Calculated properties

According to DFT (PBE), nitratine (NaNO₃) [R3̄c, no. 167] (biaxial ε_∥ = +1.5%, (112̄0) plane) has an out-of-plane strain normal to (112̄0) of -0.931 %.
At the SevenNet-0 (machine-learned potential) level, tetragonal SrCaV₂O₆ [P4/mmm, no. 123] shows an elastic modulus C44 of 62.34 GPa.
According to WC, hexagonal MgZnGeSb₂ [P6̄m2, no. 187] (at a pressure of 1.5 GPa) has a volume of 25.7 Å3/atom.
According to DFT-LDA, fluorite-type CoSi2 [Fm-3m] (+1.6% biaxial strain in the (110) plane, other dimensions held) has a DOS near E_F (about ±0.2 eV) of 0.347 states/eV per atom, a mean Fermi speed of 7.404 10⁵ m/s, an energy relative to the unstrained structure of 8.669 meV/atom and an average in-plane stress (σ_xx + σ_yy)/2 (tensile > 0) of 6.814 GPa.
According to GW (G₀W₀@PBE), orthorhombic SnSiO₄ [Cmmm, no. 65] (+0.8% uniaxial deformation along [100]) has a calculated energy gap of 4.05 eV.
According to MS2, tetragonal HfS₂ [P4₂/nmc, no. 137] has a calculated smallest valence-to-conduction band gap at the same k-point of 0.890 eV.
At the vdW-DF2 level, HfO2 [P42/nmc] (-1.6% uniaxial strain along [100]) shows a volume of 12.0 Å3/atom. In the lab, unstrained HfO2 (P21/c) shows a volume of 11.53 Å³/atom (diffraction).
At the PET-OMat-S (machine-learned potential) level, trigonal In₅GaN₆ [P3m1, no. 156] shows a volume of 15.4 Å3/atom.
At the PBE+D3(BJ) level, MgCdPI [P3m1] shows a length of lattice vector a of 4.346 Å, a c-axis lattice parameter of 7.462 Å, a theoretical density of 4.009 g/cm³, a mean nearest-neighbour (NN) spacing of 2.560 Å, a minimum first-shell coordination distance d_min of P of 2.407 Å and a longest P bond length in the first coordination shell of 2.511 Å.
According to PW91, a 2D sheet of SnCrTe₃ (same cell size and shape as GeCrTe₃) has a total magnetic moment per atom of 0.59 Bohr magnetons per atom.
According to HSE06@PBE, monoclinic Ge₈S₃Se₃Te₂ [Pm, no. 6] has a calculated smallest valence-to-conduction band gap at the same k-point of 0.666 eV.
At the DFT-LDA level, alpha-GeSe shows a compression modulus of 39 GPa. As measured, it has a bulk modulus of 37.9 GPa.